Compound & Space group & Case & Functional & Average volume per atom [Å³ per atom] & experiment \\
\hline
YCu & Pm-3m & - & LDA & 19.3 & - \\
face-centered cubic metallic rhodium & - & - & GFN1-xTB (tight binding) & 14.3 & volume 13.75 Å³/atom (diffraction) \\
c-boron monophosphide & - & under an applied pressure of 12 GPa & GFN1-xTB (tight binding) & 11.2 & BP (F-43m) at ambient pressure: volume 11.68 Å³/atom (diffraction) \\
cubic boron monoarsenide & - & -1.5% biaxial strain parallel to (001) & GGA-PBE & 13.6 & unstrained BAs (F-43m): volume 13.63 Å³/atom (diffraction) \\